Computed values

1. lithium calcium borate (LiCaBO3) [P-1, #2]: DFT-r2SCAN static εr 7
2. CsNa2Sb [Fm-3m, #225]: DFT-PBEsol (remark: doubtful) static εr 26
3. Mg2CdZnTe4 [Pmm2, #25], sheared by +3.38% between the [010] and [100] axes: DFT-r2SCAN static εr 9
4. Ag2B2SeTe3 [C2, #5], +1.5% (001) biaxial strain: DFT-PBEsol (remark: doubtful) static εr 13
5. alpha-Ga2O3 [R-3c], -3.6% biaxial strain in the (10-10) plane: DFT-r2SCAN static εr 13; vs measured: Ga2O3 (alpha, corundum, R-3c): static permittivity = 18.01 (film, along c, 300 K, infrared ellipsometry with LST relation)
6. CdMg3S2Te2 [Pm], +1.5% biaxial strain in the (001) plane: DFT-r2SCAN static εr 8
7. InAl3Ga2N6 [Cm, #8], -3% (001) biaxial strain: DFT-r2SCAN static εr 9
8. RbSiH2 [C2, #5], -1% (100) biaxial strain: DFT-r2SCAN static εr 5
9. YScAl2N4 [C2/m], +2.4% biaxial strain in the (010) plane: DFT-r2SCAN static εr 35
10. SrNiTeO6 [P312]: DFT-PBEsol (remark: doubtful) static εr 11
11. Ag2Al2STeSe2 [C2, #5], +1% (001) biaxial strain, out-of-plane dimension fixed: DFT-r2SCAN static εr 9
12. KNaO6At2 [R3]: DFT-r2SCAN static εr 15
13. scandium orthotantalate (ScTaO4) [C2/c, #15]: DFT-r2SCAN static εr 26
14. BeCu2Cl4 [I-42m, #121], P = 16 GPa: DFT-r2SCAN static εr 5
15. ScAgF4 [P4/mmm, #123]: r2SCAN+D3(BJ)-ATM static εr 12
16. BaSrAl2Ga2O8 [P-3, #147]: DFT-r2SCAN static εr 14
17. indium orthovanadate-V, +3% (001) biaxial strain: DFT-PBEsol static εr 35
18. Bi2O2S [Pnnm]: DFT-PBEsol (remark: doubtful) static εr 211
19. NaLiH4O2BrI [Pm, #6], P = 2 GPa: r2SCAN+D3(BJ) static εr 8
20. Mg2CdZnTeSe3 [Pmm2, #25]: DFT-PBEsol static εr 9
21. NaLiSrSiO4 [I-4, #82], -3% (001) biaxial strain, out-of-plane dimension fixed: DFT-PBEsol static εr 9
22. AgInGeTe3S [P1]: DFT-PBEsol (remark: doubtful) static εr 14
23. MgZn4SeTe4 [Imm2, #44], in the CdZn4SeTe4 lattice: DFT-r2SCAN static εr 10
24. K2LiAlH6 [Fm-3m, #225], P = 3 GPa: DFT-PBEsol static εr 8
25. ZnAlBO4 [I-4]: DFT-PBEsol static εr 7
26. Mg2In2O5 [R3m, #160]: DFT-r2SCAN static εr 13
27. Sc2AlF9 [P-3m1, #164]: r2SCAN+D3(BJ)-ATM static εr 6
28. Pb2HfTiO6 [R3]: DFT-r2SCAN static εr 18
29. LuAlTa2O8 [P2/m, #10]: DFT-PBEsol static εr 66
30. NaAgIn2S2Te2 [C2, #5]: DFT-PBEsol (remark: doubtful) static εr 11
31. AgAl3As2Te2 [P-4m2, #115], +0.8% (100) biaxial strain: DFT-PBEsol (remark: doubtful) static εr 11
32. GeSi2C3 [P3m1, #156]: DFT-PBEsol static εr 11